When cubic CaAu<sub>5</sub> (F-43m) is calculated with r2SCAN (remark: without LO-TO splitting), the top optical phonon is 218 cm-1.
We ran r2SCAN on rhombohedral BiGaO<sub>3</sub> (R3c) (remark: without LO-TO splitting) and found that its top optical phonon is 690 cm-1.
We ran r2SCAN on PtGeSe (Pca21) (remark: without LO-TO splitting) and found that its top optical phonon is 260 cm-1.
When CuGaRhO4 (P4122) is calculated with r2SCAN (remark: without LO-TO splitting), the top optical phonon is 624 cm-1.
When C2H4LiNaO5 (P-1) is calculated with r²SCAN+rVV10 (remark: without LO-TO splitting), the top optical phonon is 3608 cm-1.
When hexagonal Zr<sub>5</sub>AlSb<sub>3</sub> (P6<sub>3</sub>/mcm) is calculated with r2SCAN (remark: without LO-TO splitting), the top optical phonon is 351 cm-1.
When rhombohedral Al<sub>2</sub>SnO(BO<sub>3</sub>)<sub>2</sub> (R32) is calculated with r2SCAN (remark: without LO-TO splitting), the top optical phonon is 1277 cm-1.
We ran r2SCAN on orthorhombic Ag<sub>3</sub>VS<sub>4</sub> (Pmn2<sub>1</sub>) (remark: without LO-TO splitting) and found that its top optical phonon is 473 cm-1.
When triclinic PbC<sub>4</sub>NH<sub>5</sub>S<sub>2</sub> (P-1) is calculated with r2SCAN (remark: without LO-TO splitting), the top optical phonon is 3471 cm-1.
We ran r2SCAN on hexagonal Gd<sub>5</sub>Pt<sub>3</sub> (P6<sub>3</sub>/mcm) (remark: has imaginary modes; without LO-TO splitting) and found that its top optical phonon is 155 cm-1.
When tetragonal Ba<sub>2</sub>CrMoO<sub>6</sub> (I4/mmm) is calculated with r²SCAN+U (remark: without LO-TO splitting), the top optical phonon is 759 cm-1.
We ran r2SCAN on Zr2Pt2AlBi (I-42d) (remark: without LO-TO splitting) and found that its top optical phonon is 301 cm-1.
We ran r²SCAN+rVV10 on 4H-NbSe2 (P-6m2) (remark: without LO-TO splitting) and found that its top optical phonon is 309 cm-1.
When brucite Mg(OH)2 (P-3m1) is calculated with r²SCAN+rVV10 (remark: without LO-TO splitting), the top optical phonon is 3823 cm-1. Experimentally, it has a highest zone-centre phonon of 3650 cm⁻¹ (layered 1T brucite type, Raman spectroscopy).
When hexagonal Tl<sub>3</sub>PO<sub>4</sub> (P6<sub>3</sub>) is calculated with r2SCAN (remark: without LO-TO splitting), the top optical phonon is 1010 cm-1.
We ran r2SCAN on Cs2Cu3ZrF12 (R-3m) (remark: without LO-TO splitting) and found that its top optical phonon is 577 cm-1.
When cubic TiV<sub>2</sub>O<sub>4</sub> (Fd-3m) is calculated with r²SCAN+U (remark: without LO-TO splitting), the top optical phonon is 696 cm-1.
We ran r2SCAN on Ba2MgIrO6 (Fm-3m) (remark: without LO-TO splitting) and found that its top optical phonon is 743 cm-1.
We ran r2SCAN on calcite CaCO3 (R-3c) (remark: without LO-TO splitting) and found that its top optical phonon is 1443 cm-1. Experiment gives CaCO3 (calcite, R-3c) a highest zone-centre phonon of 1440 cm⁻¹ (powder, film, micro-Raman).
When Ba2Ca2As2O (I4/mmm) is calculated with r²SCAN+rVV10 (remark: without LO-TO splitting), the top optical phonon is 335 cm-1.
When Ba3Si6O12N2 (P-3) is calculated with r2SCAN (remark: without LO-TO splitting), the top optical phonon is 1057 cm-1.
We ran r2SCAN on rhombohedral K<sub>7</sub>Nb(SO<sub>4</sub>)<sub>6</sub> (R-3) (remark: without LO-TO splitting) and found that its top optical phonon is 1258 cm-1.
When CaSn2O5 (P-1) is calculated with r2SCAN (remark: without LO-TO splitting), the top optical phonon is 716 cm-1.
We ran r2SCAN on orthorhombic OsGa<sub>2</sub> (Fddd) (remark: without LO-TO splitting) and found that its top optical phonon is 294 cm-1.
We ran r²SCAN+rVV10 on trigonal ordered MgTe<sub>0.2</sub>Se<sub>0.8</sub> (P3m1) (remark: without LO-TO splitting) and found that its top optical phonon is 335 cm-1.
When tetragonal LiGaV<sub>4</sub>O<sub>8</sub> (I-4) is calculated with r²SCAN+U (remark: without LO-TO splitting), the top optical phonon is 688 cm-1.
When orthorhombic Y<sub>3</sub>BiO<sub>6</sub> (Cmc2<sub>1</sub>) is calculated with r2SCAN (remark: has imaginary modes; without LO-TO splitting), the top optical phonon is 575 cm-1.
When tetragonal Ba<sub>2</sub>CrO<sub>3</sub>F (P4/nmm) is calculated with r²SCAN+U (remark: without LO-TO splitting), the top optical phonon is 609 cm-1.
We ran r2SCAN on tetragonal CaFe<sub>2</sub>Si<sub>2</sub> (I4/mmm) (remark: without LO-TO splitting) and found that its top optical phonon is 364 cm-1.
We ran r2SCAN on monoclinic Rb<sub>5</sub>Li<sub>6</sub>B<sub>11</sub>O<sub>22</sub> (C2) (remark: without LO-TO splitting) and found that its top optical phonon is 1487 cm-1.
We ran r²SCAN+U on FeHf(SO4)3 (Cc) (remark: has imaginary modes; without LO-TO splitting) and found that its top optical phonon is 1359 cm-1.
When triclinic Ba<sub>2</sub>MoO<sub>5</sub> (P1) is calculated with r2SCAN (remark: without LO-TO splitting), the top optical phonon is 891 cm-1.